Computed values

When trigonal MoPtS2Te2 (space group P3m1) is calculated with MVS, the total magnetic moment per atom is 0.38 μB per atom. We ran LDA on tetragonal NiAu (space group P4/nmm) and found that its total magnetic moment per atom is 0.23 μB per atom. When tetragonal Cs2MoF5 (space group P4/mmm) is calculated with PBEsol (remark: not the ground state), the total magnetic moment per atom is 0.38 μB per atom. We ran HSE03 on MnCo7 (space group Fm-3m) and found that its total magnetic moment per atom is 2.02 μB per atom. We ran HSE06 on tetragonal LaMn2Si2 (space group I4/mmm) and found that its total magnetic moment per atom is 1.65 μB per atom. Experiment gives it a net moment of 0.688 μB/atom (give or take 0.08, the ferromagnetic component of a canted order, at 3 K, by neutron diffraction, on a powder). We ran DD-PBE0 on rhombohedral LiRuF6 (space group R-3) and found that its total magnetic moment per atom is 0.38 μB per atom. When cubic HfCo2Ga (space group Fm-3m) is calculated with r2SCAN+SOC, the total magnetic moment per atom is 0.26 μB per atom. In the lab, it shows a saturation moment per atom of 0.15 μB. We ran r²SCAN on orthorhombic gadolinium scandium oxide (space group Pnma) (-2% [001] uniaxial strain) and found that its total magnetic moment per atom is 1.40 μB per atom.